Computed values

revTPSS gives CaScSe2 (space group P4/mmm) a DOS near EF (about ±0.2 eV) of 0.413 states/eV per atom and an average Fermi velocity of 5.687 10⁵ m/s.

DFT (PBEsol) predicts that TiRuPdGa (space group I-4m2) has an average volume per atom of 14 Å³ per atom.

Tersoff (force field) predicts that Ge2Si (space group #141) (+2% biaxial strain parallel to (110)) has an E(ε) − E(0) of 8.023 meV/atom and a mean in-plane stress (negative in compression) of 2.888 GPa.

HSE06 hybrid DFT gives NbW (space group #227) (-1% uniaxial deformation along [001]) an average volume per atom of 17 Å³ per atom.

HSE06 hybrid DFT gives ReGe (space group #198) (in the unit cell of ReSi) a calculated band gap of 0.0 eV.

r2SCAN meta-GGA predicts that Ni2MoWGe4Si4 (space group #21) has a DOS near EF (about ±0.4 eV) of 0.646 states/eV per atom.

BEEF-vdW predicts that Ca3In2Ge (space group #65) has an enthalpy of formation of -0.5 eV per atom.

Measurements on Ti6O (P-31m) find a volume of 15.43 Å³/atom (diffraction). HSE06 hybrid DFT predicts that Ti6O (space group #162) has an average volume per atom of 15 Å³ per atom.

Experiment gives BaO (Fm-3m) a thermal conductivity of 2.3 W/(m K) (300 K) and a thermal conductivity of 3 W/(m K) (ceramic, 298 K). PET-OMAD-S (machine-learned potential) gives NiAs-type BaO an average lattice thermal conductivity at 300 K of 3.883 W/m-K, a 300 K lattice thermal conductivity (LTC) transverse to the c axis of 3.439 W/m-K, a κL along the c axis at 300 K of 4.769 W/m-K and an average lattice thermal conductivity of the isotopically pure crystal at 300 K of 3.890 W/m-K.

optPBE-vdW gives CaAl2Te4 (space group #125) a calculated band gap of 1.2 eV.

r2SCAN meta-GGA gives Nb9Fe2Ru (space group #12) (+1% biaxial strain parallel to (001)) an average volume per atom of 16 Å³ per atom.

r2SCAN meta-GGA gives KAg2VO4 (space group #121) an enthalpy of formation of -1.6 eV per atom.